| compound | symmetry | system | measured | method | remark | result |
|---|---|---|---|---|---|---|
| CoPW | No. 62 | (001) biaxial strain, ε = +0.5% | - | GGA-PBE | - | average volume per atom 12.3 Å³/atom |
| Mg14PbSi | No. 38 | - | - | r²SCAN | - | calculated VBM–CBM gap 0.00 eV |
| GeSSeSn | No. 6 | (001) biaxial strain, ε = -1.5% | - | r2SCAN+rVV10 | - | longest center-to-vertex distance in the S coordination polyhedron 2.621 Å; relative change in the (001) interplanar spacing 0.768 % |
| ordered Si1.5Ge1.5N4 | No. 146 | ε_[0001] = +4.5%, uniaxial | - | PBE+D3(BJ) | doubtful | directionally averaged hole effective mass (harmonic mean) 1.356 m_e |
| Ga3InSSe3 | No. 156 | ε_[0001] = +1.5%, uniaxial | - | PBE+D3(BJ) | doubtful | relative permittivity ε_r (electronic contribution, averaged over directions) 7.454 |
| ordered Hf0.25Zr0.75N | No. 221 | - | - | SevenNet-0 (machine-learned potential) | - | bulk modulus B 267 GPa |
| Mg2GeSiO6 | Cc | - | - | GGA-PBEsol | - | shortest Mg–neighbor distance in the first coordination shell 2.001 Å; longest center-to-vertex distance in the Mg coordination polyhedron 2.392 Å |
| In | R-3m | - | In (I4/mmm): volume 26.02 Å³/atom (diffraction) | GGA-PBEsol | - | average volume per atom 25.7 Å³/atom |
| Pb2ZrTiO6 (PZT 50/50) | No. 107 | (001) biaxial strain, ε = +1.5% | - | GGA-PBEsol | - | strain energy per atom 4.179 meV per atom; average in-plane stress (σ_xx + σ_yy)/2 (tensile > 0) 3.563 GPa |
| In2B5AlN8 | P3m1 | +1% biaxial strain in the (0001) plane | - | GGA-PBE | - | lattice parameter a 2.890 Å; unit-cell edge length c 19.58 Å; volumetric mass density 4.957 g/cm3; mean nearest-neighbour (NN) spacing 1.649 Å; shortest N–neighbor distance in the first coordination shell 1.479 Å; longest center-to-vertex distance in the N coordination polyhedron 1.824 Å |
| GeO6Sc2Zn | No. 187 | - | - | r²SCAN | - | volumetric mass density 4.732 g/cm3; mean nearest-neighbour (NN) spacing 1.926 Å; lattice parameter a 3.367 Å; unit-cell edge length c 11.58 Å; mean bond length between the Sc site and its 6 nearest neighbours 2.179 Å |
| HfS4Sn | No. 164 | - | - | LDA | - | calculated VBM–CBM gap 0.66 eV |
| PtS3SeSn | No. 156 | (0001) biaxial strain, ε = -1.6% | - | PBE+D3(BJ) | - | lowest ω_opt(Γ) (< 0 if imaginary) 26.03 1/cm |
| AlGaO8P2 | No. 5 | - | - | LDA | doubtful: it includes the strain energy of another functional's geometry | ΔH_f -2.74 eV atom⁻¹ |
| HfTiO4 | I41md | at 15 GPa | - | GGA-PBE | - | average volume per atom 11.0 Å³/atom |
| Ba2OI2 | Cmmm | - | - | GLLB-SC | - | calculated VBM–CBM gap 5.01 eV |
| Ca2O6SnZr | No. 225 | at 20 GPa | - | GGA-PBEsol | without LO-TO splitting | highest optical phonon frequency at Γ 1006 1/cm |
| BiOBr (bismuthyl bromide) | No. 62 | under biaxial strain of +2.25% in the (001) plane, other dimensions fixed | unstrained BiOBr (P4/nmm): smallest direct gap 3.0 eV (293 K, optical absorption) | HSEsol | - | calculated direct band gap 3.758 eV |
| ordered Zr0.4Ti0.6N | No. 166 | at 6 GPa | - | GGA-PBEsol | - | average volume per atom 10.1 Å³/atom |
| ReS2Te2V | No. 6 | - | - | PBE+D3(BJ) | - | mean bond length between the V site and its 6 nearest neighbours 2.518 Å |
| HfO6Pb2Zr | No. 123 | - | - | r²SCAN | doubtful | directionally averaged hole effective mass (harmonic mean) 1.643 m_e |
| Bi2FeO6Sc | No. 146 | under biaxial strain of +2.25% in the (0001) plane, other dimensions fixed | - | LAK | not the ground state | largest local magnetic moment (spin contribution) 4.128 μ_B |
| AlAs2I2V | No. 8 | - | - | PBE+D3(BJ) | - | ΔH_f -0.27 eV atom⁻¹ |
| K2NbO6Ta | No. 163 | - | - | GGA-PBE | - | ΔH_f -2.60 eV atom⁻¹ |